First-principles data

Q: What does GGA-PBEsol give for La$_2$CoGa$_8$ [P4/mmm, no. 123]?
A: The density of states within about 0.4 eV of the Fermi level is 0.404 states/eV per atom.

Q: What does HSE give for Au2CuAgIn4Te8 [Amm2] (+2% biaxial strain in the (001) plane)?
A: The calculated smallest direct gap is 0.234 eV.

Task: estimate the SevenNet-l3i5 (machine-learned potential) result for Al$_5$GaP$_5$As [Pmm2, no. 25].
Answer: formation energy -0.58 eV/atom

Task: estimate the GGA-PBEsol result for TaMo3O8 [R-3] (remark: without LO-TO splitting).
Answer: highest zone-center phonon 666 cm-1

Q: What does SevenNet-l3i5 (machine-learned potential) give for yttrium(III) selenide [R$\bar{3}$, no. 148]?
A: The lowest optical phonon at the zone centre (negative if imaginary) is 66.42 cm⁻¹.

Q: What does PET-OMat-S (machine-learned potential) give for SnHg$_2$STe$_2$ [P$\bar{3}$m1, no. 164]?
A: The lowest optical phonon at the zone centre (negative if imaginary) is -65.76 cm⁻¹.

Q: What does PET-OMat-S (machine-learned potential) give for Hf$_8$Ru$_3$Pd [P4/mmm, no. 123]?
A: The lowest optical phonon at the zone centre (negative if imaginary) is 31.79 cm⁻¹.

Task: estimate the MACE-MPA-0 (machine-learned potential) result for PtIrNi$_2$Al$_4$ [Pmm2, no. 25].
Answer: volume 13.2 Å³/atom

Task: estimate the N12-SX result for tantalum phosphide [Fm$\bar{3}$m, no. 225].
Answer: density of states within about 0.2 eV of the Fermi level 0.541 states/eV per atom, mean Fermi velocity 9.166 10⁵ m/s and energy relative to the I41md structure 625.9 meV/atom

Q: What does HSE give for lithium thioantimonite [R$\bar{3}$, no. 148] ((0001) biaxial strain, ε = +1%)?
A: The calculated smallest direct gap is 3.027 eV.

Q: What does rev-vdW-DF2 give for TaCoTe$_2$ [P2$_1$/c, no. 14] (at a pressure of 6 GPa)?
A: The volume is 20.2 Å³/atom.
When TaCoTe2 (P21/c) at ambient pressure is measured, the volume is 22.21 Å³/atom (298 K, diffraction).

Q: What does GGA-PBEsol give for CaNiO$_2$ [P4/mmm, no. 123] (at a pressure of 8 GPa) (remark: doubtful)?
A: The mean Fermi velocity is 2.471 10⁵ m/s, the spin polarisation near the Fermi level is -46.40 % and the largest spin moment on one atom is 0.315 μB.